Calculated properties

TPSS predicts that the (001) B1 KF surface (8.1 Å thick) has an electron affinity of 0.66 eV.

In the lab, SnSeS (alloy, P-3m1) shows a band gap of 1.59 eV (nanostructure, diffuse reflectance). HSE06@PBE predicts that SnSeS [Imma, No. 74] has a computed band gap of 0.97 eV.

LDA predicts that Zn2In2Se3S [P4/mmm, No. 123] has a density of states within about 0.4 eV of the Fermi level of 0.208 states/eV per atom and a highest zone-centre vibration of the computed cell of 227.8 cm⁻¹.

r2SCAN predicts that F-site O (O_{F}) in SrCa3F8 [Pm-3m, No. 221] (6.25% O doping) has a lattice constant a of 5.552 Å, a mean distance from the doped site to its 10 nearest neighbours of 2.640 Å and a change in volume per atom of 0.588 %.